Calculated properties

As1 S6 Sb3 [Pmc2_1, #26] by r²SCAN => high-frequency dielectric constant ε∞ (r2SCAN) 11.48
Co1 Na1 Ni2 O4 (021) surface [Cmmm, #65] by RPBE => adsorption energy of CO calculated with the RPBE functional -1.03 eV, adsorption energy of H2O calculated with the RPBE functional -0.37 eV, RPBE adsorption energy difference (CO minus H2O) -0.66 eV
Li5 Mg1 Na1 Te4 [P2_1/m, #11] by HSE06 => theoretical smallest direct gap 3.21 eV
K2Zr2W13Bi2 [P4/nmm] by r2SCAN+rVV10 => ΔEf 0.0 eV per atom
Al2 Ge2 O7 [P-1, #2] by HSE06 => theoretical smallest direct gap 5.35 eV, theoretical band gap including spin-orbit coupling 5.32 eV
La2 Rb2 S3 [R-3m, #166] by vdW-DF-cx => ΔEf -1.7 eV per atom
Cu1 Ga1 Ni2 Zn2 [P4/mmm, #123] by r²SCAN => cell volume per atom 12 A^3/atom
Ag1 Ba2 Li3 Te4 [Pmc2_1, #26] by r2SCAN+rVV10 => bulk modulus B 34 GPa
β-molybdenum diboride by r²SCAN => total magnetic moment per atom 0.0 μB/atom
Be8 In1 Mg7 S16 [P1, #1] by r2SCANh => theoretical electronic band gap 1.5 eV
Sc3Hf2B4N3 [P63mc] by PBEsol => mass density 7.64 g/cm^3, formation energy ΔEcp relative to the most competing phases 41 meV atom⁻¹, electronic density of states at the Fermi level N(EF) 0.16 per eV per atom
As1 Br1 Sr4 Te2 [I4/mmm, #139] by r2SCAN+rVV10 => mass density 4.53 g/cm^3, formation energy ΔEcp relative to the most competing phases 19 meV atom⁻¹, atomization energy per atom 4.09 eV per atom
In3 Se7 W2 [P-6, #174] by HSE06 => theoretical smallest direct gap 1.70 eV, theoretical band gap including spin-orbit coupling 1.37 eV
thorium orthosilicate [P2_1/c, #14] by r²SCAN => ΔEf -3.6 eV per atom [measured: formation enthalpy -2111 kJ/mol, or -3.646 eV per atom (by oxide melt solution calorimetry)]
N9 Sc6 Ti6 Zn8 (0001) surface [P-3, #147] by r²SCAN => work function Φ 4.5 eV
As2 Hf1 O5 [C2/c, #15] by r²SCAN => cell volume per atom 14 A^3/atom